formula, space group, expt., theory, remark, result
Ti2Zn2In, P4/m, -, DFT-r2SCAN, -, largest atomic moment 0.56 μB; magnetisation 0.00 T; size of the spin polarisation at Fermi level 0.00 %; lead of parallel spins over the best other order -10 meV per magnetic atom
tetragonal FeLaSrO4, No. 107, "FeLaSrO4 (K2NiF4 type, I4/mmm): ordered moment 4.96 μB (single crystal, for Fe)", r2SCAN+U, -, largest atomic moment 3.86 μB; magnetisation 0.00 T; lead of parallel spins over the best other order -228 meV per magnetic atom
cubic In2Co, No. 225, -, DFT-r2SCAN, -, largest atomic moment 1.41 μB; magnetisation 0.00 T; size of the spin polarisation at Fermi level 0.00 %; lead of parallel spins over the best other order -50 meV per magnetic atom
trigonal GaFeMn, No. 156, -, DFT-r2SCAN, -, largest atomic moment 3.48 μB; magnetisation 1.75 T; size of the spin polarisation at Fermi level 53 %; lead of parallel spins over the best other order 40 meV per magnetic atom
monoclinic ZnNi2O5, No. 12, -, DFT-r2SCAN, the magnetic order is undecided, largest atomic moment 1.18 μB; magnetisation 0.27 T; size of the spin polarisation at Fermi level 100 %; lead of parallel spins over the best other order 4 meV per magnetic atom
spinel Fe2ZnO4, No. 227, "ordered moment 3 μB (single crystal, for Fe, 6 K, single-crystal neutron diffraction); Fe2ZnO4 (spinel, Fd-3m): saturation magnetisation 0.197 T (film, nanostructure, sputtered, annealed 400 C in air, nanocrystalline, cation-disordered, field in plane)", DFT-HSE06, -, largest atomic moment 4.06 μB; magnetisation 1.55 T
KMn3O6, C2/c, -, r2SCAN+U, the magnetic order is undecided, largest atomic moment 3.34 μB; magnetisation 0.822 T; lead of parallel spins over the best other order 0.0 meV per magnetic atom
triclinic FeMg3O6, No. 1, -, DFT-r2SCAN, -, largest atomic moment 2.41 μB; magnetisation 0.00 T
monoclinic CuBaB2O5, No. 5, -, r2SCAN+U, the magnetic order is undecided, largest atomic moment 0.70 μB; magnetisation 0.10 T; lead of parallel spins over the best other order 0.0 meV per magnetic atom
orthorhombic perovskite FeTbO3, -, "ordered moment 8.6 μB (for Tb, 1.5 K, total of two non-collinear modes, neutron diffraction), saturation magnetisation 0.0137 T (orthoferrite, weak net moment of canted antiferromagnet)", DFT-r2SCAN, 4f moments left out, largest atomic moment 3.80 μB; magnetisation 0.00 T; lead of parallel spins over the best other order -283 meV per magnetic atom
orthorhombic Pd2Mn, No. 62, "ordered moment 4 μB (orthorhombic, powder, for Mn, sample with 32 at% Mn, neutron diffraction)", DFT-r2SCAN, -, largest atomic moment 4.16 μB; magnetisation 0.00 T; size of the spin polarisation at Fermi level 0.00 %; lead of parallel spins over the best other order -87.8 meV per magnetic atom
tetragonal VMg4O5, No. 87, -, r2SCAN+U, -, largest atomic moment 2.20 μB; magnetisation 0.00 T; lead of parallel spins over the best other order -41 meV per magnetic atom
orthorhombic FeNbB, No. 63, -, DFT-r2SCAN, -, largest atomic moment 2.60 μB; magnetisation 0.73 T; size of the spin polarisation at Fermi level 11 %; lead of parallel spins over the best other order 47 meV per magnetic atom
cubic Fe4ZrY, No. 216, -, DFT-r2SCAN, -, largest atomic moment 2.56 μB; magnetisation 0.86 T; size of the spin polarisation at Fermi level 13 %
L12 Ni3Fe, No. 221, "ordered moment 2.97 μB (for Fe, neutron diffraction), saturation magnetisation 1.265 T (Cu3Au (L1_2) type, ordered, 298 K)", DFT-r2SCAN, -, largest atomic moment 3.19 μB; magnetisation 1.43 T; size of the spin polarisation at Fermi level 58 %; lead of parallel spins over the best other order 101 meV per magnetic atom
orthorhombic MnTa3B3, No. 63, -, DFT-r2SCAN, -, largest atomic moment 1.80 μB; magnetisation 0.26 T; size of the spin polarisation at Fermi level 1 %; lead of parallel spins over the best other order 4 meV per magnetic atom